| formula | space group | case | theory | remark | result | experiment |
|---|---|---|---|---|---|---|
| low cristobalite (silicon(IV) oxide) | - | (001) slab, 10.6 Å film | GGA-PBEsol | - | surface energy 2.06 J/m2 | SiO2 (amorphous): mean surface energy = 0.259 J/m² (296 K, surface in air, HF solution calorimetry) |
| GaAl3As4 (gallium aluminum arsenide) | P3m1, no. 156 | - | mBJ | - | computed widest gap near the Fermi level 1.905 eV; computed gap between filled and empty levels 1.905 eV | Ga0.25Al0.75As (alloy, F-43m): band gap = 2.0 eV (300 K, indirect, Schottky barrier photoresponse) |
| AuCuIn2Te4 | Fmm2 | - | r²SCAN0 | - | computed band gap 1.25 eV | - |
| Ti-W-Al compound Ti3WAl2 | P4/mmm, no. 123 | Mo at the W position (Mo_W), 1 in 4 | PET-OMat-S (machine-learned potential) | - | substitution energy -0.21 eV | - |
| WAlN2 | P3m1 | neutral Al vacancy (site 1 of 2), 32-atom cell | MS-PBEl | - | density of states within about 0.4 eV of the Fermi level 0.280 states/eV per atom | - |
| Hf5ZrC4N2 | P3m1, no. 156 | neutral C vacancy (V_C) (site 3 of 4), 48-atom cell | r²SCAN+SOC | - | density of states within about 0.4 eV of the Fermi level 0.201 states/eV per atom | - |
| TaVFe | P4/nbm | - | DFT-LDA | - | density of states within about 0.4 eV of the Fermi level 1.328 states/eV per atom | - |
| Rh3Te8 | R-3 | Br substituting for Te (4-fold site), 1 in 24 | r²SCAN | - | lattice constant a 9.233 Å; lattice constant c 11.18 Å; mean distance from the doped site to its 4 nearest neighbours 2.906 Å; change in volume per atom 0.076 % | - |
| MgLa2MnO6 (magnesium lanthanum manganese oxide) | R-3, no. 148 | (11-20) slab, 11.0 Å film | HISS | - | computed band gap 3.84 eV | - |
| Hf2ZrTi2S10 (hafnium zirconium titanium sulfide) | P3m1, no. 156 | Fe at the Ti position (Fe_Ti) (site 1 of 2), 1 in 6 | MACE-MPA-0 (machine-learned potential) | doubtful: it includes the strain energy of another functional's geometry | substitution energy 3.84 eV | - |
| Ta3VW4 | P4/mmm | (110) surface, 11.2 Å film | r²SCAN | - | surface energy 3.05 J/m2 | - |
| Fe-Ir compound Fe5Ir | P4/mmm, no. 123 | (101) slab, 8.0 Å film | r²SCAN+rVV10 | - | work function 4.20 eV | - |
| RuIr2Co | I4/mmm | - | MACE-MPA-0 (machine-learned potential) | without LO-TO splitting | top optical phonon 196 cm-1 | - |
| Ra2ZrO4 | I4/mmm | neutral Ra vacancy, 35-atom cell | r²SCAN | - | net spin moment of the cell 2 μB; largest spin moment on one atom 0.221 μB | - |
| PdSe (palladium monoselenide) | R3m, no. 160 | (11-20) slab, 21.2 Å film | rMS-RPBEl | doubtful: it includes the strain energy of another functional's geometry | surface energy 0.30 J/m2 | - |
| TaPd2Au | Fmmm | - | GGA-PBEsol | - | elastic Debye temperature 310.5 K | - |
| Ru-Pt-Zn-Al compound RuPtZnAl | F-43m, no. 216 | (110) slab, 8.5 Å film | GGA-PBEsol | doubtful | density of states within about 0.2 eV of the Fermi level 0.667 states/eV per atom | - |
| Au-Cu-Al compound Au5Cu4Al | P4/mmm, no. 123 | Hg at the Au position (Hg_Au) (next to 2 Au and 8 Cu), 1 in 20 | WC | - | density of states within about 0.4 eV of the Fermi level 0.271 states/eV per atom | - |
| TiSn2PtSe8 (titanium tin platinum selenide) | P1, no. 1 | neutral antisite Sn on the Se sublattice (Sn_Se) (site 3 of 8), 24-atom cell | vdW-DF2 | - | density of states within about 0.4 eV of the Fermi level 0.310 states/eV per atom | - |
| Ba2MgSi2O7 (dibarium magnesium disilicate) | P-421m, no. 113 | - | HSE | - | lattice constant a 8.212 Å; lattice constant c 5.426 Å; density 4.240 g/cm³; mean distance to the nearest neighbour 1.826 Å; mean distance from Ba to its 8 nearest neighbours 2.799 Å | a = 8.204, c = 5.406 Å (single crystal, single-crystal X-ray diffraction); Ba2MgSi2O7 (phase not stated): density = 4.26 g/cm³ (Eu-doped) |
| Bi4Sb2SeTe8 | P3m1 | neutral Te vacancy (site 2 of 8), 45-atom cell, from the pure elements | r²SCAN | doubtful: it includes the strain energy of another functional's geometry | defect formation energy 1.68 eV | - |
| Ca5Sn3H | Fmmm | neutral H vacancy, 36-atom cell, from the pure elements | HSE | doubtful: it includes the strain energy of another functional's geometry | defect formation energy 0.74 eV | - |
| Ti-Ta-Mo-Co compound Ti2TaMoCo12 | Fmm2, no. 42 | - | optPBE-vdW | doubtful: it includes the strain energy of another functional's geometry | energy of mixing from TiMoCo6 and TiTaCo6 in the Pmm2 structure -0.437 meV/atom | - |
| Ag-Zn-Ga compound Ag7Zn2Ga2 | Imm2, no. 44 | (010) slab, 11.7 Å film | HSE | - | density of states within about 0.2 eV of the Fermi level 0.241 states/eV per atom | - |
| MgHgS2 | Pmc21 | (010) surface, 14.0 Å film | SevenNet-0+D3(BJ) (machine-learned potential) | - | surface energy 0.34 J/m2 | - |
| Al3AsSb2 | I-4m2, no. 119 | (100) slab, 4.3 Å film | HISS | - | computed band gap 2.27 eV | - |
| ZnVO3 (zinc vanadium oxide) | P-1, no. 2 | (001) slab, 15.0 Å film | HSE | - | largest spin moment on one atom 0.802 μB | - |
| Mn-Fe-Pt-Ni compound MnFe2PtNi2 | P4mm, no. 99 | (110) slab, 5.6 Å film | N12 | not the ground state | net moment 1.81 μB/atom | - |
| MgPtPdAg | Pmmm | neutral Mg vacancy, 32-atom cell, from the pure elements | SevenNet-l3i5 (machine-learned potential) | - | defect formation energy 2.91 eV | - |
| Ti-Nb compound TiNb2 | I4/mmm, no. 139 | (101) slab, 12.4 Å film | HSEsol | - | work function 3.60 eV | - |
| Heusler Co2MnGa | Fm-3m | Zn substituting for Mn, 1 in 8 | WC | - | density of states within about 0.4 eV of the Fermi level 0.796 states/eV per atom; spin polarisation near the Fermi level 38.25 %; largest spin moment on one atom 2.707 μB | - |
| Ta2Nb3V2N7 (tantalum niobium vanadium nitride) | P3m1, no. 156 | Cl at the N position (Cl_N) (site 4 of 7), 14.3% Cl | r²SCAN | doubtful | net spin moment of the cell 0.160 μB; largest spin moment on one atom 0.224 μB | - |